formula; symmetry; method; result; experimental value
Zn3Ni4O8; R-3m; r²SCAN+U; density 6.31 g/cm³; -
MgB2O4; C2221; r2SCAN; bulk modulus 167 GPa; -
AsTeO4F; P4/n; r²SCAN+rVV10; "density 4.78 g/cm³; energy above competing phases -11 meV/atom; cohesive energy 3.98 eV/atom"; -
PbS2O7; C2/c; PBE; net moment 0.00 μB/atom; -
CsAlI4; I41/a; HSE06; computed band gap 4.21 eV; -
AuTeI; P21/c; vdW-DF-cx; energy of formation -0.03 eV/atom; -
AgCuSe; P4/nmm; r²SCAN+rVV10; net moment 0.00 μB/atom; -
Tl2SeCl4; P4/mmm; HSE06; computed band gap 2.63 eV; -
Bi2ScS4Br; C2/m; vdW-DF-cx; volume 23.2 Å³/atom; -
Sn3Ir2Te3; R-3; PBE; computed band gap 0.00 eV; -
O3-type NaCrO2; -; PBE; energy of formation -1.90 eV/atom; formation enthalpy -875.3 kJ/mol (298 K)
Sr3As2; P-3m1; PBE; "density 4.02 g/cm³; energy above competing phases 11 meV/atom; cohesive energy 3.26 eV/atom"; -
ZrRuSi; P-62m; r2SCAN; net moment 0.00 μB/atom; -
CsBi2F7; P63/mmc; PBE; energy of formation -2.49 eV/atom; -
Ca2CoFeO6; P21/c; r²SCAN+U; largest atomic moment 3.31 μB; -
KO; Immm; PBE; computed band gap 2.16 eV; -
La2MnPdO6; P21/c; PBE; volume 12.9 Å³/atom; -
B20 CoSi; -; r2SCAN; volume 10.5 Å³/atom; -
CdI2-type CoBr2; -; r²SCAN+rVV10; computed least direct gap 1.55 eV; CoBr2 (P-3m1): band gap 3.0 eV (film, 1 layer, scanning tunnelling spectroscopy)
C5H2NCl5; P1; r²SCAN+rVV10; "density 1.84 g/cm³; energy above competing phases 208 meV/atom; cohesive energy 4.29 eV/atom"; -
CoO2; P-3m1; a learned potential, on a structure that the potential relaxed and DFT didn't; "volume by a learned potential, on a structure that it relaxed and DFT didn't 9.63 Å³ per atom; formation energy by a learned potential, on a structure that it relaxed and DFT didn't -0.924 eV per atom; energy above rivals by a learned potential, on a structure that it relaxed and DFT didn't 189 meV per atom"; CoO2 (Cm): volume 10.12 Å³/atom (diffraction)
Pb9C36ClF17; P1; r²SCAN+rVV10; energy of formation -1.04 eV/atom; -
Ba2SrSi3O9; P63/m; r2SCAN; net moment 0.00 μB/atom; -
CsLaCu2S4; Pc; HSE06; computed band gap 2.14 eV; -